Computed values

Calculations on Sn2Pb2SeSTe2 (P4/mmm) (1 + 1 superlattice) with PET-MAD-S 1.6 (machine-learned potential) yield a volume of 31 Å³/atom.

With PBEsol, we obtain for TaHfLi2 (Pmm2) a volume of 18 Å³/atom.

Calculations on TlYOSe (Pmm2) with PBE yield a volume of 30 Å³/atom.

When Na2Se (Fm-3m) is measured, the volume is 26.31 Å³/atom (diffraction). With PBEsol, we obtain for antifluorite Na2Se (Fm-3m) a volume of 26 Å³/atom.

Calculations on Pt2La2SiGe (Pmm2) (2 + 2 superlattice) with PBE yield a volume of 23 Å³/atom.

In experiments on Ag2O (Pn-3m), the volume is 17.50 Å³/atom (diffraction). With PBEsol, we obtain for Ag2O (silver oxide) (Fm-3m) a volume of 15 Å³/atom.

With PET-OMat-S (machine-learned potential), we obtain for NiMnInAl (P4mm) (3 + 3 superlattice) a volume of 14 Å³/atom.

When Pd (Fm-3m) is measured, the volume is 14.75 Å³/atom (diffraction). Calculations on face-centered cubic palladium with LDA yield a volume of 14 Å³/atom.

Calculations on LiNaTeSe (P3m1) (2 + 2 superlattice) with r²SCAN yield a volume of 26 Å³/atom.

Calculations on HfTiO4 (P21212) with PBEsol yield a volume of 11 Å³/atom.

With PBE, we obtain for Sb2FeGaO6 (R3) (remark: not the ground state) a volume of 13 Å³/atom.

With PBEsol, we obtain for Al2AsBi (P-4m2) a volume of 27 Å³/atom.

Calculations on Pb2NbTaS4 (P-3m1) (2 + 2 superlattice) with PBEsol yield a volume of 21 Å³/atom.

In the lab, K2AgP (Cmcm) shows a volume of 28.14 Å³/atom (diffraction). With PET-OMAD-S (machine-learned potential), we obtain for K2AgP (Cmcm) a volume of 27 Å³/atom.

With PBE, we obtain for SnIn3PdCuAu2 (Pm) (2 + 2 superlattice) a volume of 21 Å³/atom.

Calculations on MnFe3Ni3Co (Pmm2) (2 + 2 superlattice) with MEAM (force field) yield a volume of 11 Å³/atom.

With Stillinger-Weber (force field), we obtain for ZnCd3S2Se2 (Pm) a volume of 25 Å³/atom.

Calculations on Nb2Ta2C2TeS (Pmm2) (1 + 1 superlattice) with PBE yield a volume of 15 Å³/atom.

Calculations on GeSnO4 (P2_1/m) with rigid-ion Morse (force field) (remark: doubtful) yield a volume of 12 Å³/atom.

With PBE+D3(BJ), we obtain for PbSiC2 (P6_3mc) a volume of 14 Å³/atom.

With PBEsol, we obtain for wurtzite MgSe (P63mc) a volume of 26 Å³/atom.

With PBE+D3(BJ), we obtain for MoWSe2Te2 (P3m1) a volume of 22 Å³/atom.

Calculations on InGaNAs (Pmm2) with PET-OMat-S (machine-learned potential) yield a volume of 19 Å³/atom.

Calculations on SnGeS2 (Cm) with PBEsol yield a volume of 22 Å³/atom.

Calculations on NiPtSi2 (Pmn2_1) with LDA yield a volume of 13 Å³/atom.

With LDA, we obtain for PdNiPt2Si2 (P-4m2) (2 + 2 superlattice) a volume of 14 Å³/atom.

Calculations on ZrHf3C2N2 (Pm) with PBEsol yield a volume of 12 Å³/atom.

With PET-OMat-S+D3(BJ) (machine-learned potential), we obtain for WSeS (tungsten sulfoselenide) (P-6m2) (2 + 2 superlattice) a volume of 19 Å³/atom.

With PBEsol, we obtain for TaSbNb2C2S2 (Pmn21) (2 + 2 superlattice) a volume of 14 Å³/atom.

Calculations on FeScBi2O6 (R3) (2 + 2 superlattice) with PBE yield a volume of 14 Å³/atom.

Calculations on SnPbSeS (P4/mmm) with PBEsol yield a volume of 26 Å³/atom.

Calculations on Nb2AsP (Imm2) with RPBE yield a volume of 17 Å³/atom.